Computed values

| Crystal | Space group | Case | Functional | Remark | Highest optical phonon frequency at Γ [1/cm] | experiment |
|---|---|---|---|---|---|---|
| InGeSbS | P3m1 | - | PET-OMAD-S+D3(BJ) (machine-learned potential) | without LO-TO splitting | 267 | - |
| ZnAl2SiN4 | Pm | - | r2SCAN | without LO-TO splitting | 955 | - |
| MnHfO3 | R-3 | in the MnPtO3 lattice | PBEsol | without LO-TO splitting | 665 | - |
| ordered Ga0.5Al0.5As | C2/m | - | PBEsol | without LO-TO splitting | 353 | - |
| CdS | R3m | (0001) plane strained biaxially by +0.75% | Stillinger-Weber (force field) | without LO-TO splitting | 379 | CdS (F-43m): highest zone-centre phonon = 246 cm⁻¹ (film, 4.1 nm, 100 K, in situ resonant Raman) |
| scheelite CaWO4 | - | ε_[001] = +1.5%, uniaxial | HSE06 | without LO-TO splitting | 948 | unstrained CaWO4 (I41/a): highest zone-centre phonon = 911 cm⁻¹ (room-temperature Raman scattering) |
| AgSnGaF6 | P312 | -2% biaxial strain in the (11-20) plane | PBEsol | without LO-TO splitting | 493 | - |
| SrScPt2Ga2 | P-3m1 | - | PBEsol | without LO-TO splitting | 235 | - |
| CaMoS4 | I41/a | - | PBEsol | without LO-TO splitting | 481 | - |
| rock-salt TiC | Fm-3m | +2% strain along [111], no Poisson relaxation | r2SCAN | without LO-TO splitting | 504 | - |
| RbKBr2F2 | Cmcm | (100) plane strained biaxially by +3% | r2SCAN | without LO-TO splitting | 274 | - |
| In2NP | P3m1 | - | BEEF-vdW | without LO-TO splitting | 500 | - |
| NaLa2TaO6 | P21/c | +3% strain along [100], no Poisson relaxation | PBEsol | without LO-TO splitting | 712 | - |
| M'-type YTaO4 | - | (100) plane strained biaxially by +1% | r2SCAN | without LO-TO splitting | 813 | unstrained YTaO4 (M' (modified monoclinic), P2/c): highest zone-centre phonon = 818 cm⁻¹ (powder, Raman-active modes only, Raman spectroscopy) |
| palmierite-type Sr3V2O8 | - | (10-10) plane strained biaxially by -1.5% | PBEsol | without LO-TO splitting | 906 | - |
| WCoGe | P63mc | - | SevenNet-l3i5 (machine-learned potential) | without LO-TO splitting | 268 | - |
| NiO2 | P63mc | (0001) plane strained biaxially by -1.5% | r2SCAN+D3(BJ) | without LO-TO splitting | 711 | - |
| CdI2-type SiS2 | P-3m1 | +1% strain along [11-20], no Poisson relaxation | HSE06+D3 | without LO-TO splitting | 590 | unstrained SiS2 (bulk chain structure of edge-sharing tetrahedra, Ibam): highest zone-centre phonon = 630 cm⁻¹ (Raman) |
| TaFePtPd | I-4m2 | - | r2SCAN | without LO-TO splitting | 187 | - |
| MnNb2Rh3 | P4/mmm | - | PBEsol | not the ground state; without LO-TO splitting | 261 | - |
| LiIn2SbTe2 | I-4m2 | - | rev-vdW-DF2 | without LO-TO splitting | 337 | - |
| Nb3WO8 | Pm-3m | ε_[111] = +0.8%, uniaxial | PBEsol | without LO-TO splitting | 552 | - |
| Na2ThSb2 | P-3m1 | - | PET-OMat-S (machine-learned potential) | without LO-TO splitting | 171 | - |
| ScSi | Cmcm | in the YSi lattice | PBEsol | without LO-TO splitting | 302 | - |
| Zn4InGaO7 | P63/mmc | - | r2SCAN | without LO-TO splitting | 639 | - |
| PbBrI | R-3m | at 1 GPa | HSE06+D3 | without LO-TO splitting | 138 | - |
| CdMgPt2Al | I-4m2 | - | SevenNet-0 (machine-learned potential) | without LO-TO splitting | 340 | - |
| AgPdH3 | P63/mmc | - | PBEsol | without LO-TO splitting | 1402 | - |
| Ag2HfWO6 | R-3 | - | HSE06 | without LO-TO splitting | 929 | - |
| K2PtF4 | P4/mmm | - | PET-MAD-S 1.6 (machine-learned potential) | without LO-TO splitting | 532 | - |
| MnGa | Cmcm | - | PBEsol | without LO-TO splitting | 296 | - |
| Ta4ZrNbW2Co4 | Amm2 | (001) plane strained biaxially by +0.75% | PBEsol | without LO-TO splitting | 327 | - |